First-principles data

compound, space group, observed, functional, remark, result
LaBe2H7, P1, -, HSE06, -, calculated Eg^dir 4.09 eV
orthorhombic CsYSiS₄, P2₁2₁2₁, CsYSiS4 (orthorhombic): density = 3.389 g/cm³ (calculated from X-ray cell), HSEsol, -, calculated Eg^dir 3.89 eV; calculated density 3.41 g/cm3; energy relative to competing phases -45 meV atom⁻¹
rosiaite-type CaSb₂O₆, -, -, HSE06, -, calculated Eg^dir 5.12 eV
monoclinic Cs₂SiSe₄, C2/m, -, HSE06, -, calculated Eg^dir 2.97 eV
monoclinic TiGeBr₆, C2, -, HSE06+D3, -, calculated Eg^dir 1.89 eV; calculated density 4.37 g/cm3; energy relative to competing phases 32 meV atom⁻¹
orthorhombic AgBiOS, Pcca, -, HSE06, -, calculated Eg^dir 2.49 eV
rhombohedral RbTaF₆, R3̄, -, HSE06, -, calculated Eg^dir 8.70 eV; calculated density 4.40 g/cm3
tetragonal BiOBr, -, "smallest direct gap = 3.0 eV (293 K, optical absorption), density = 8.1 g/cm³", HSEsol, -, calculated Eg^dir 3.39 eV; calculated density 8.03 g/cm3; energy relative to competing phases -76 meV atom⁻¹
Pb4GeTe5, R-3m, -, HSE06, -, calculated Eg^dir 0.97 eV
ilmenite CdTiO₃, R3̄, "density = 5.8 g/cm³ (ilmenite); CdTiO3 (R-3): band gap = 4.03 eV (film, 174.85 nm, UV-Vis transmission)", HSE06, -, calculated Eg^dir 4.76 eV; calculated density 5.87 g/cm3; energy relative to competing phases -20 meV atom⁻¹
rhombohedral ordered SrTe₀.₅S₀.₅, R3̄m, -, HSE06, -, calculated Eg^dir 3.13 eV
orthorhombic TlLuHgTe₃, Cmcm, -, HSE06, -, calculated Eg^dir 1.62 eV
CrVTe2I, Pnma, -, r2SCAN+rVV10, -, calculated Eg^dir 0.16 eV
trigonal Ba₂PdH₄, P3m1, -, r2SCANh, -, calculated Eg^dir 1.12 eV; calculated density 5.26 g/cm3; energy relative to competing phases 179 meV atom⁻¹
tetragonal KAg₂AsO₄, I4̄2m, -, HSE06, -, calculated Eg^dir 2.77 eV
RbLu2F7, P-31c, -, HSE06, -, calculated Eg^dir 9.22 eV
monoclinic ZrICl, P2₁/m, -, r2SCAN+rVV10, -, calculated Eg^dir 0.25 eV
tetragonal Li₄(PO₄)F, I4̄, -, HSE06, -, calculated Eg^dir 8.47 eV
trigonal Pr₁₀Si₆O₂₂(CN)N₃, P3, -, r²SCAN, 4f levels left out, calculated Eg^dir 2.75 eV
LiBeSi3N5, P21, -, HSE06, -, calculated Eg^dir 6.34 eV; calculated density 3.15 g/cm3; energy relative to competing phases 37 meV atom⁻¹
orthorhombic Li₂MnO₂, I2₁2₁2₁, -, HSE06, -, calculated Eg^dir 3.81 eV
tetragonal Cs₂KTl₂F₅, P4₂/m, -, HSE06, -, calculated Eg^dir 4.84 eV
orthorhombic RuSeS, Pmn2₁, -, HSE06, -, calculated Eg^dir 2.08 eV
orthorhombic NaV₂O₄, Pmm2, -, r2SCAN+U, -, calculated Eg^dir 0.43 eV
CaSnGeO5, C2/c, -, r2SCANh, -, calculated Eg^dir 4.41 eV; calculated Eg (with SOC) 4.42 eV; calculated density 5.06 g/cm3; energy relative to competing phases -17 meV atom⁻¹
orthorhombic ZrTi₂N₃I₃, Pmmn, -, HSE06, -, calculated Eg^dir 1.11 eV
trigonal TiVF₆, P3̄1c, -, PBE, -, calculated Eg^dir 0.31 eV
rhombohedral Ba₂CrRuO₆, R3̄m, -, r²SCAN, -, calculated Eg^dir 0.70 eV
tetragonal Cs₂BiInI₆, I4/m, -, HSE06, -, calculated Eg^dir 0.96 eV
hexagonal FeAlRh₂O₆, P6̄m2, -, r2SCAN+U, -, calculated Eg^dir 1.12 eV
orthorhombic LiGaO₂, Pna2₁, "band gap = 5.6 eV (orthorhombic), density = 4.187 g/cm³ (orthorhombic, point group mm2, single crystal)", r2SCANh, -, calculated Eg^dir 4.90 eV; calculated density 4.24 g/cm3; energy relative to competing phases -87 meV atom⁻¹
PdGa2S4, I4/m, -, HSE06, -, calculated Eg^dir 2.94 eV